Computed values

Task: estimate the r²SCAN result for NiTh5N4 (R3m).
Answer: shear modulus 45 GPa and Young's modulus 123 GPa

Task: estimate the r2SCAN+U result for Lu2 Ni1 O5 (P21/c, #14).
Answer: volume 10.8 Å³/atom

Q: What does r²SCAN give for YCuS2 (P21/c)?
A: The formation energy is -1.60 eV/atom.

Task: estimate the r²SCAN result for B2 Co3 Ti1 (R-3m, #166).
Answer: density 7.27 g/cm³, cohesive energy 5.64 eV/atom and states at Fermi level 0.492 per eV per atom

Q: What does r²SCAN give for ScB4 (P4/mbm)?
A: The net magnetic moment is 0.00 μB/atom.

Q: What does r²SCAN give for La1 Mn2 N3 (Immm, #71)?
A: The density is 6.80 g/cm³, the cohesive energy is 5.11 eV/atom and the states at Fermi level is 0.022 per eV per atom.

Task: estimate the derived from a Pourbaix diagram (r2SCAN, with tabulated energies of ions and oxides) result for Ni3TlBiS2 (R-3m).
Answer: largest driving force per Ni atom to decompose in water at pH 14 from −0.2 to 0.2 V 0.26 eV

Q: What does r2SCAN+U give for O6 Ru2 S1 (P21/c, #14)?
A: The largest atomic moment is 0.56 μB, the magnetisation is 0.00 T and the lead of parallel spins over the best other order is -39 meV per magnetic atom.

Task: estimate the r2SCAN+rVV10 result for AlSnTaO6 (Pbcn).
Answer: density 7.35 g/cm³, energy above competing phases 11 meV/atom and cohesive energy 6.44 eV/atom

Q: What does r²SCAN give for Mg1 Ni5 Sc1 (P1, #1)?
A: The volume is 12.7 Å³/atom.

Q: What does r²SCAN give for Ca2 O3 Zr1 (I4/mmm, #139)?
A: The net magnetic moment is 0.00 μB/atom.

Q: What does r2SCAN+U give for Fe22 Ni7 O40 (P-1, #2)?
A: The largest atomic moment is 4.00 μB, the magnetisation is 0.54 T and the lead of parallel spins over the best other order is -189 meV per magnetic atom.

Q: What does r²SCAN give for Al3 In1 O6 (R32, #155)?
A: The net magnetic moment is 0.00 μB/atom.

Task: estimate the r²SCAN result for Cu1 In1 Mg2 Te4 (I-42m, #121).
Answer: bulk modulus 42 GPa

Task: estimate the r2SCAN+rVV10 result for Cu2Sn3SiN4 (P-421m).
Answer: volume 18.0 Å³/atom

Task: estimate the r²SCAN result for nickel phosphate (P21/c, #14).
Answer: volume 11.8 Å³/atom
Measurements on Ni3(PO4)2 (P21/c) find a volume of 10.65 Å³/atom (diffraction).

Task: estimate the r²SCAN result for Au1 Ga1 O5 Si1 (P21/m, #11).
Answer: calculated least direct gap 2.01 eV

Q: What does r2SCAN+U give for CuCoInO4 (P-1)?
A: The largest atomic moment is 0.64 μB, the magnetisation is 0.00 T and the lead of parallel spins over the best other order is -22 meV per magnetic atom.

Q: What does r2SCAN+rVV10 give for YH2IO6 (P21/c)?
A: The volume is 11.4 Å³/atom.

Q: What does r²SCAN give for boron sulfide (I213, #199)?
A: The volume is 66.8 Å³/atom.
In the lab, B2S3 (P21/c) shows a volume of 20.04 Å³/atom (diffraction).

Task: estimate the r²SCAN result for Ba6 Hf1 Ni3 O18 Os1 Sc1 (R3m, #160).
Answer: volume 13.2 Å³/atom

Task: estimate the r²SCAN result for Na1 P1 Ra1 (P-62m, #189).
Answer: bulk modulus 33 GPa

Q: What does r²SCAN give for Be4 Ca1 Mg1 P4 (P2/m, #10)?
A: The bulk modulus is 89 GPa.

Task: estimate the revTPSS result for Mn6GaGe (P4/mmm).
Answer: formation energy -0.21 eV/atom

Task: estimate the r2SCAN+rVV10 result for Cr1 In2 Te4 (P-3m1, #164).
Answer: shear modulus 11 GPa and Young's modulus 29 GPa

Task: estimate the r2SCAN+rVV10 result for As1 Br1 Ni1 Zn1 (R-3m, #166).
Answer: volume 19.4 Å³/atom

Q: What does r2SCAN+U give for Co1 Mg1 Ni3 O6 (C2, #5)?
A: The formation energy is -1.42 eV/atom.

Q: What does r²SCAN give for Zr2PNO5F6 (I41md)?
A: The net magnetic moment is 0.00 μB/atom.

Task: estimate the r2SCAN+rVV10 result for P4S10 (P-1).
Answer: volume 25.0 Å³/atom

Task: estimate the r2SCAN+U with independent particles and r2SCAN+U's gap, where absorption reaches 1 per μm result for Ni7 O8 (Fm-3m, #225) (gap: own, wavelength: 589, thickness: 500) (remark: by direct transitions alone, 0.47 eV above the indirect gap).
Answer: photon energy at which absorption reaches 1 per μm 1.91 eV

Task: estimate the r²SCAN result for Ca1 O5 Ru2 (Cmcm, #63).
Answer: calculated band gap 0.54 eV

Task: estimate the r2SCAN+U+rVV10 result for Ge1 O7 W2 (P21, #4).
Answer: largest atomic moment 0.40 μB, magnetisation 0.00 T and lead of parallel spins over the best other order -11 meV per magnetic atom